NiVO<sub>4</sub> [C2/m], -1.5% axial strain in the [010] direction by DFT-PBEsol (remark: doubtful) => volume 10.7 Å3/atom
HgF [I4/mmm], at 1 GPa by r2SCAN+D3(BJ) => volume 17.6 Å3/atom [experimental value: HgF (I4/mmm) at ambient pressure: volume 18.25 Å³/atom (diffraction)]